Computed values

[LDA] MgCdGe2O4 (space group P4mm, #99) (remark: doubtful): hole conductivity effective mass (directional harmonic mean) = 0.904 m0
[rVV10] BiI3-type FeCl3: net magnetic moment μ = 0.00 Bohr magnetons per atom
[HSEsol] TiSn3O8 (space group Immm): calculated band gap = 3.32 eV
[PBEsol] ZrTi3V2N6 (space group Pmm2, #25), +1.6% biaxial strain in the (001) plane: a-axis length = 3.038 Å, lattice parameter b = 4.313 Å, c lattice constant = 8.872 Å, ρ_calc = 6.009 g cm⁻³, nearest-neighbor distance averaged over all atoms = 2.092 Å, minimum first-shell distance around N = 2.041 Å
[PBEsol] hcp Pd (space group P63/mmc), -2% biaxial strain in the (10-10) plane (remark: doubtful): mean magnitude of the group velocity on the Fermi surface = 2.491 10⁵ m/s
[PBE] LaInSb (space group I4_1md, #109), at 1 GPa: V/N = 30.9 Å³ per atom
[PET-MAD-S 1.6 (machine-learned potential)] hcp Al (space group P63/mmc): V/N = 16.0 Å³ per atom; vs expt.: Al (Fm-3m): volume 16.41 Å³/atom (diffraction)
[PBE+D3(BJ)] 8H-SiC (space group P63mc), +0.75% biaxial strain in the (0001) plane: hole conductivity effective mass (directional harmonic mean) = 0.625 m0; vs expt.: unstrained SiC (α, hexagonal, P63mc): hole mass 1 m_e
[rVV10] InGa2P3 (space group I-4m2, #119): calculated lowest direct bandgap = 1.007 eV
[PBE+D3(BJ)] Fe4STe3 (space group I4mm, #107), at 6 GPa: a-axis length = 4.943 Å, c lattice constant = 11.57 Å, ρ_calc = 7.496 g cm⁻³, nearest-neighbor distance averaged over all atoms = 2.348 Å, minimum first-shell distance around Te = 2.522 Å, d_max from Te to its first coordination shell = 2.535 Å
[PBEsol] BaS2 (space group C2/c, #15), +2% biaxial strain in the (001) plane: εs = 10.2
[PBE] Ga3AlAs4 (space group Amm2, #38), -4.5% uniaxial strain along [001]: V/N = 23.5 Å³ per atom
[LDA] TiIr3O8 (space group P2/m, #10), +1% uniaxial strain along [001]: a-axis length = 4.439 Å, lattice parameter b = 3.106 Å, c lattice constant = 9.062 Å, ρ_calc = 10.00 g cm⁻³, nearest-neighbor distance averaged over all atoms = 1.950 Å, minimum first-shell distance around Ti = 1.952 Å
[PET-OMat-S (machine-learned potential)] HfZr2CN2 (space group C2, #5), +3.6% uniaxial strain along [010], other dimensions held: elastic strain energy = 19.62 meV/atom, uniaxial stress (tension positive) = 13.84 GPa
[PBE] SnGe2Si3N8 (space group Pm): a-axis length = 7.861 Å, lattice parameter b = 3.069 Å, c lattice constant = 7.996 Å, ρ_calc = 4.484 g cm⁻³, nearest-neighbor distance averaged over all atoms = 1.793 Å, angle between the a and c axes of the conventional cell = 117.9 deg
[SevenNet-l3i5 (machine-learned potential)] Heusler AuAgZn2, +2.4% biaxial strain in the (001) plane: lowest q = 0 optical phonon frequency ν_opt (minus sign if imaginary) = 76.56 cm⁻¹